DFT results

DFT-PBEsol predicts that rocksalt lanthanum monotelluride [Fm-3m] has a V/N of 32.6 Å³/atom. In experiments on it, the volume is 33.22 Å³/atom (diffraction).
MACE-MPA-0 (machine-learned potential) predicts that In3Ga5N8 [Pm] (+1% biaxial strain in the (001) plane) has a V/N of 13.3 Å³/atom.
DFT-PBE gives ordered ScAl0.5Ga0.5O3 [Cm] (ε_biax = +1.2% in the (010) plane) a V/N of 11.5 Å³/atom.
PET-OMAD-S+D3(BJ) (machine-learned potential) gives wurtzite indium antimonide a V/N of 33.3 Å³/atom. As measured, InSb (F-43m) has a volume of 33.85 Å³/atom (diffraction).
DFT (LDA) predicts that BeGeS3 [R3m] (ε_biax = -2.4% in the (0001) plane) has a V/N of 16.9 Å³/atom.
PET-MAD-S 1.6 (machine-learned potential) predicts that HfTa2WC4 [R3m] has a V/N of 11.2 Å³/atom.
optB88-vdW predicts that LaPd2Ge2 [I4/mmm] (ε_[001] = -1.5%, uniaxial) has a V/N of 20.2 Å³/atom.
MEAM (force field) gives PdNi7 [P2/m] (ε_biax = +3% in the (001) plane) a V/N of 12.0 Å³/atom.
PBE+D3 gives cubic boron phosphide a V/N of 11.5 Å³/atom. As measured, BP (F-43m) has a volume of 11.77 Å³/atom (diffraction).
PET-MAD-S 1.6+D3(BJ) (machine-learned potential) predicts that zincblende zinc sulphide [F-43m] has a V/N of 19.3 Å³/atom. In the lab, ZnS (F-43m) shows a volume of 19.78 Å³/atom (diffraction).
PBE+U predicts that Nd2NiRuO6 [P21/c] has a V/N of 12.3 Å³/atom.
DFT-PBEsol gives Hf5SiN8 [R-3m] (at 10 GPa) a V/N of 11.7 Å³/atom.